Computed values

strontium nickel molybdate (Sr2NiMoO6) (Fm-3m, cubic) by DFT (PBE) => max. atomic spin moment m_s 1.599 μB; vs lab value: Sr2NiMoO6 (I4/m): ordered moment 1.88 μB (for Ni, at 20 K, by neutron diffraction, on a powder)
CaV2As2 (P-3m1), -0.75% biaxial strain in the (0001) plane by DFT (PBE) => unit cell dimension a 3.915 angstrom, c-axis lattice parameter 7.343 angstrom, volumetric mass density 4.973 g/cm3, mean nearest-neighbor separation 2.577 angstrom, d_min(Ca–first shell) 2.958 angstrom, distance from Ca to its farthest first-shell neighbor 2.958 angstrom
Pt3Te2, two-dimensional structure, strained +1% along both in-plane axes by PBEsol+SOC (remark: doubtful) => near-Fermi-level density of states (DOS, window half-width ≈ 0.2 eV) 0.386 states/eV per atom
ordered Si0.5Ge0.25Sn0.25 (P-4m2, tetragonal), -3% axial strain along [001] at fixed cross-section by DFT (r2SCAN) => strain energy E_s 8.707 meV atom⁻¹, uniaxial stress σ (positive in tension) -3.841 GPa
Ir8Ge3Si (Pmm2) by WC (remark: doubtful: it includes the strain energy of another functional's geometry) => formation energy from the elements -0.10 eV/atom
Ti6VC2N5 (R3m, rhombohedral), ε_biax = +1.5% in the (0001) plane by DFT (PBEsol) => perpendicular strain ε_⊥ along the (0001) normal -0.939 %
stannite copper zinc tin selenide, ε_biax = +1.6% in the (001) plane, all other strains zero by DFT (PBEsol) => strain energy E_s 4.586 meV atom⁻¹, ⟨σ_∥⟩ (tension positive) 2.095 GPa
Al4HfZrC5 (R3m, rhombohedral), ε_biax = -1.5% in the (0001) plane by DFT (r2SCAN) => perpendicular strain ε_⊥ along the (0001) normal 0.612 %
AgMo3 (Pm-3m, cubic) by DFT (PBE) => formation energy from the elements 0.41 eV/atom
VGeSi (F222, orthorhombic), ε_biax = +2.4% in the (010) plane by DFT (LDA) => mean atomic volume 13.6 Å^3/atom
NaLi2CuO2 (I4mm), +3% biaxial strain in the (001) plane by GW (G₀W₀@PBE) => computed lowest direct bandgap 4.333 eV
ZrSiC2 (P63mc) by PET-OMat-S (machine-learned potential) => mean atomic volume 13.6 Å^3/atom
Nb4CrN5 (C2/m, monoclinic) by PET-OMat-S (machine-learned potential) => incompressibility 250 GPa
ordered AlP0.5As0.5 (R3m, rhombohedral), ε_biax = +2.4% in the (0001) plane by PET-OMat-S (machine-learned potential) => strain energy E_s 12.78 meV atom⁻¹, ⟨σ_∥⟩ (tension positive) 3.721 GPa
In3Ga2P3As2 (Imm2, orthorhombic), ε_biax = +1% in the (001) plane by DFT (PBEsol) => distance from In to its farthest first-shell neighbor 2.608 angstrom, perpendicular strain ε_⊥ along the (001) normal -1.038 %
Mg2Cd4HgSe7 (R3m) by DFT (PBEsol) => m_e* 0.05 m_0
ordered Ga0.75Al0.25Sb (P1, triclinic), Cm atomic arrangement with 42% mixed pairs by DFT (PBEsol) => unit cell dimension a 4.332 angstrom, b lattice parameter 7.502 angstrom, c-axis lattice parameter 7.504 angstrom, volumetric mass density 5.223 g/cm3, mean nearest-neighbor separation 2.649 angstrom
TiCoAg2Al2 (Amm2, orthorhombic) by DFT (PBE) => near-Fermi-level density of states (DOS, window half-width ≈ 0.2 eV) 0.605 states/eV per atom
LiC (Immm, orthorhombic), ε_biax = +1.2% in the (001) plane by DFT (PBEsol) => lowest ω_opt(Γ) (< 0 if imaginary) 295.6 cm⁻¹, average ε_∞ 3.401, n_∞ (orientational average) 1.844
NbWS2Se2, sheet by rSCAN => work function 5.84 eV
KGaSSe (P3m1, trigonal) by PBE+D3(BJ) => formation energy from the elements -0.21 eV/atom
GaAlInP3 (Cm) by PW91 (remark: doubtful: it includes the strain energy of another functional's geometry) => formation energy from the elements -0.42 eV/atom
Mg2ScTaO6 (Pmm2) by DFT (PBE) => computed band gap 2.60 eV
Pt2PdNiSi4 (Pm, monoclinic) by SevenNet-0 (machine-learned potential) => formation energy from the elements -0.60 eV/atom
GeSi2O6 (C2, monoclinic), uniaxial strain ∥ [001]: -1.2% by HSE06@PBE => computed band gap 6.68 eV
ordered GeS0.5Se0.5 (R-3m, rhombohedral) by DFT (PBEsol) => volumetric mass density 5.254 g/cm3, mean nearest-neighbor separation 2.706 angstrom, unit cell dimension a 3.857 angstrom, c-axis lattice parameter 18.86 angstrom, mean distance between the germanium site and the 6 closest atoms 2.726 angstrom
FeNiB2 (Imma) by MACE-MPA-0 (machine-learned potential) => energy relative to the ordered I-4m2 structure 17.82 meV atom⁻¹
VHfS2Se2, two-dimensional structure, strained +1% along both in-plane axes by DFT (PBEsol) => magnetization M 0.18 Bohr magnetons per atom
hafnium indium carbide MAX phase (P63/mmc, hexagonal) by DFT (PBE) => unit cell dimension a 3.327 angstrom, c-axis lattice parameter 14.89 angstrom, volumetric mass density 11.26 g/cm3, mean nearest-neighbor separation 2.495 angstrom; vs lab value: a = 3.3, c = 14.73 Å (MAX phase), density 11.57 g/cm³ (theoretical density from lattice parameters)
Ga3Se2S, two-dimensional structure, strained +1.5% along both in-plane axes by DFT (PBE) => mean nearest-neighbor separation 2.447 angstrom, thickness between the outermost atoms 4.882 angstrom, d_min(Se–first shell) 2.504 angstrom, distance from Se to its farthest first-shell neighbor 2.520 angstrom
alpha-BeI2 (Ibam) by MACE-MPA-0+D3(BJ) (machine-learned potential) (remark: without LO-TO splitting) => ω_max(Γ) 518 cm⁻¹
TaNbSi4 (P2) by PET-MAD-S 1.6 (machine-learned potential) => incompressibility 162 GPa